Simulation summary

r²SCAN predicts that TiHfPb2O6 (space group R3m) has an electronic permittivity by r2SCAN of 6.06.

r2SCAN+U gives CrRb2O3 (space group C2/m) a theoretical least direct gap of 1.89 eV.

r2SCAN+U gives MgFeCr4O8 (space group F-43m) a density of 4.71 g/cm³ and an energy above competing phases of 2 meV/atom.

r²SCAN predicts that Mg5LaP4 (space group P-3m1) has a shear modulus of 37 GPa and a Young's modulus of 93 GPa.

r²SCAN gives HgIr2Ca2 (space group Immm) a density of 10.16 g/cm³, an energy above competing phases of 152 meV/atom, a cohesive energy of 4.19 eV/atom and a states at Fermi level of 0.51 per eV per atom.

r²SCAN gives Ta4MnB5 (space group Cmcm) (remark: the magnetic order is undecided) a net magnetic moment of 0.23 μB per atom.

PBE gives V2NaO4 (space group C2/m) a volume of 11.7 Å³ per atom. In experiments on V2NaO4 (C2/c), the volume is 11.58 Å³/atom (293 K, diffraction).

r²SCAN predicts that AlBeRh (space group P4/nmm) has a volume of 12.0 Å³ per atom.

r2SCAN+U predicts that MoTiSr2O6 (space group I4/m) has a largest atomic moment of 1.02 μB, a magnetisation of 0.00 T and a lead of parallel spins over the best other order of -65.3 meV per magnetic atom.

r²SCAN predicts that Ca3Y2Sb4 (space group P-3m1) has a density of 4.21 g/cm³, an energy above competing phases of 208 meV/atom and a cohesive energy of 3.85 eV/atom.

r²SCAN predicts that ZnTe (zinc telluride) (space group F-43m) has a theoretical band gap of 1.79 eV. Experimentally, ZnTe (F-43m) has a band gap of 2.2 eV (sphalerite).

r²SCAN predicts that SnMnNi2 (space group P4/mmm) has a volume of 13.7 Å³ per atom. Measurements on SnMnNi2 (Fm-3m) find a volume of 13.85 Å³/atom (diffraction).

r2SCAN+rVV10 gives LiGaTe2 (space group P-42c) a formation energy of -0.70 eV per atom.

r²SCAN predicts that AlZnAu2La2 (space group Pmc2_1) (NSP calculation) has a volume of 23.1 Å³ per atom.

PBE gives Pb3(PO4)2 (lead orthophosphate) (space group Cm) a density of 7.03 g/cm³, an energy above competing phases of 31 meV/atom and a cohesive energy of 4.99 eV/atom. In the lab, Pb3(PO4)2 (low-temperature monoclinic, C2/c) shows a density of 7.43 g/cm³ (single crystal, X-ray density).

r2SCAN+rVV10 gives Bi2Pt4K (space group R-3m) a net magnetic moment of 0.00 μB per atom.